Computed values

CHGNet 0.3.0 (machine-learned potential) run on VYO3 in Imma, -1% uniaxial strain along [010] finished: average volume per atom = 11.8 Å³ per atom; vs measured: unstrained VYO3 (Pnma): volume 11.14 Å³/atom (diffraction)
PET-MAD-S 1.6 (machine-learned potential) run on Sn2Ge2SSe3 in R-3m, +2.4% biaxial strain in the (0001) plane, other dimensions held finished: strain energy per atom = 10.27 meV/atom, average in-plane stress (σ_xx + σ_yy)/2 (tensile > 0) = 2.720 GPa
rVV10 run on 2H-tungsten telluride in P63/mmc finished: average volume per atom = 26.5 Å³ per atom
r2SCAN+D3(BJ)-ATM run on 10H-zinc sulphide, at 1.5 GPa finished: average volume per atom = 19.0 Å³ per atom; vs measured: ZnS (10-layer polytype, P63mc) at ambient pressure: volume 19.76 Å³/atom (diffraction)
DFT-PBEsol run on Ti2PbBaO6 in Amm2, +1.5% biaxial strain in the (001) plane, other dimensions held finished: average distance from each atom to its closest neighbor = 2.030 Å, shortest Ti nearest-neighbour distance = 1.851 Å, longest center-to-vertex distance in the Ti coordination polyhedron = 2.196 Å
DFT-PBE run on BaTiN2 in P-6m2 (remark: doubtful) finished: magnetic moment = 0.17 μB/atom
PBE+D3(BJ) run on Sb2SSeI2 in Pmn21, -1.2% uniaxial strain along [010] finished: effective mass of electrons = 0.32 mₑ
DFT-PBE run on scandium aluminate in R32, R32 order with 88% unlike pairs finished: harmonic average of the effective mass of holes over crystal directions = 1.268 mₑ
PET-OMat-S (machine-learned potential) run on iron in Fm-3m finished: bulk modulus B = 108 GPa; vs measured: Fe (Im-3m): bulk modulus 168.3 GPa (isothermal)
DFT (r2SCAN) run on NbTaNa2O6 in R3, +2% biaxial strain in the (0001) plane finished: a-axis length = 5.591 Å, lattice parameter c = 13.51 Å, density = 5.663 g/cm³, average distance from each atom to its closest neighbor = 2.031 Å, (0001) out-of-plane strain = -1.344 %
PBE+D3(BJ) run on VAsCl in P3m1, +3% biaxial strain in the (0001) plane finished: a-axis length = 3.276 Å, lattice parameter c = 17.48 Å, density = 4.945 g/cm³, average distance from each atom to its closest neighbor = 2.440 Å, shortest V nearest-neighbour distance = 2.410 Å, longest center-to-vertex distance in the V coordination polyhedron = 2.511 Å
MACE-MPA-0 (machine-learned potential) run on Ta5V5N12 in P321 finished: heat of formation = -1.06 eV atom⁻¹